Calculated properties

We ran DFT (LDA) on a sheet of Janus PtSSe (P3m1) (3 layers) (remark: doubtful) and found that its work function is 5.8 eV.
We ran DFT (LDA) on CsCl-type TaW(110) (4.6 Å slab) and found that its work function is 4.9 eV.
When a (110) film of scandium monoselenide (~12 Å thick, outermost Se replaced by Te) is calculated with DFT-PBEsol, the work function is 3.4 eV.
When a sheet of ClMnPZn (R3m) (1 layer thick) is calculated with PBE+D3(BJ) (remark: not the ground state; doubtful), the work function is 4.6 eV.
When a sheet of NbSSe3W (Cm) (thickness of 2 layers) is calculated with DFT (LDA), the work function is 5.8 eV.
We ran DFT-PBE on Bi2NiPd(10-10) (P-3m1) (7.4 Å slab) and found that its work function is 4.3 eV.
When iron(001) (Fm-3m) (8.5 Å slab) is calculated with DFT-PBEsol (remark: doubtful), the work function is 5.0 eV. Measurements on Fe (Im-3m) find a work function of 4.67 eV ((001) face).
We ran revTPSS on the (110) surface of B2 TiZn (Pm-3m) (10.9 Å film) and found that its work function is 4.2 eV.
When a (10-10) film of TaN (about 8 Å thick) is calculated with DFT-PBEsol, the work function is 4.4 eV.
We ran DFT-PBEsol on CHf6N5(100) (C2/m) (13.5 Å slab) and found that its work function is 2.3 eV.
When IrLaSi3(100) (I4mm) (4.3 Å slab) is calculated with DFT-PBE, the work function is 4.1 eV.
When CoFe(10-10) (R-3m) (3.6 Å slab) is calculated with DFT-PBE, the work function is 3.5 eV.